Computed values

* Ru-Ni compound Ru9Ni in P-6m2, No. 187: TPSS density of states within about 0.2 eV of the Fermi level 0.912 states/eV per atom
* ZrMoSi (zirconium molybdenum silicide) in I4/mmm, No. 139: PBEsol density of states within about 0.2 eV of the Fermi level 0.556 states/eV per atom, shear modulus (Hill average) 47.82 GPa, Young's modulus (Hill average) 131.7 GPa, elastic constant C11 198.8 GPa, elastic constant C12 193.0 GPa, elastic constant C13 123.7 GPa
* LaPtGe2Si in I4mm, No. 107: PBEsol density of states within about 0.2 eV of the Fermi level 0.274 states/eV per atom
* CuAl2 (copper dialuminide) in I4/mmm, No. 139: PBEsol density of states within about 0.2 eV of the Fermi level 0.343 states/eV per atom, mean Fermi velocity 11.50 10⁵ m/s, shear modulus (Hill average) 18.75 GPa, Young's modulus (Hill average) 53.07 GPa, Poisson's ratio (Hill average) 0.415; vs experiment: CuAl2 (I4/mcm): shear modulus 41.4 GPa (4.2 K, ultrasonic pulse-echo), Young's modulus 110 GPa, Poisson's ratio 0.34
* CaCu2Si2 (calcium copper silicide) in I4/mmm, No. 139, at 16 gigapascals: PBEsol+SOC density of states within about 0.2 eV of the Fermi level 0.284 states/eV per atom
* Ag4TeS5 in I4/m, No. 87: HSE06 density of states within about 0.2 eV of the Fermi level 0.390 states/eV per atom
* BaSrMg2Si2 (barium strontium magnesium silicide) in P4mm, No. 99, [100] axis strained uniaxially by -1.2%: HSE06 density of states within about 0.2 eV of the Fermi level 0.045 states/eV per atom
* Pt2Si (diplatinum silicide) in I4/mmm, No. 139: r2SCAN density of states within about 0.2 eV of the Fermi level 0.236 states/eV per atom, mean Fermi velocity 11.15 10⁵ m/s
* La2PdPtGe2N2 in P-4m2, No. 115, [110] axis strained uniaxially by +1.6%: HSE06 density of states within about 0.2 eV of the Fermi level 0.295 states/eV per atom
* W2CoPtNi2 in P4mm: r2SCAN density of states within about 0.2 eV of the Fermi level 0.757 states/eV per atom, spin polarisation near the Fermi level -27.86 %, shear modulus (Hill average) 104.1 GPa, Young's modulus (Hill average) 274.8 GPa, elastic constant C11 480.5 GPa, elastic constant C12 142.9 GPa
* TiNbV2N4 (titanium niobium vanadium nitride) in P4/mmm, No. 123: LAK density of states within about 0.2 eV of the Fermi level 0.694 states/eV per atom
* Ti-Ni-Ga compound TiNi2Ga in P4/mmm, No. 123: HSE06 density of states within about 0.2 eV of the Fermi level 0.485 states/eV per atom, mean Fermi velocity 3.806 10⁵ m/s, shear modulus (Hill average) 62.59 GPa, Young's modulus (Hill average) 166.4 GPa, elastic constant C11 225.8 GPa, elastic constant C12 150.3 GPa
* Hf-Pd-Ag compound Hf2Pd3Ag in P4mm, No. 99: HSE06 density of states within about 0.2 eV of the Fermi level 0.258 states/eV per atom
* Sn4HgSeTe4 in I4mm, No. 107, +1.5% [110]/[001] shear strain: HSE06 density of states within about 0.2 eV of the Fermi level 0.221 states/eV per atom
* MnCoSi (manganese cobalt silicide) in P-62m, No. 189: HSE06 density of states within about 0.2 eV of the Fermi level 0.252 states/eV per atom, spin polarisation near the Fermi level -47.71 %, largest spin moment on one atom 3.637 μB; vs experiment: MnCoSi (Pnma): ordered moment 2.2 μB (powder, for Mn, neutron diffraction)
* U3Si (triuranium silicide) in I4/mcm, No. 140, (100)-plane biaxial strain: +1.6%: HSE06 (remark: doubtful: the average over energy may be far from the value at the Fermi level itself, and can even change the other way) density of states within about 0.2 eV of the Fermi level 1.018 states/eV per atom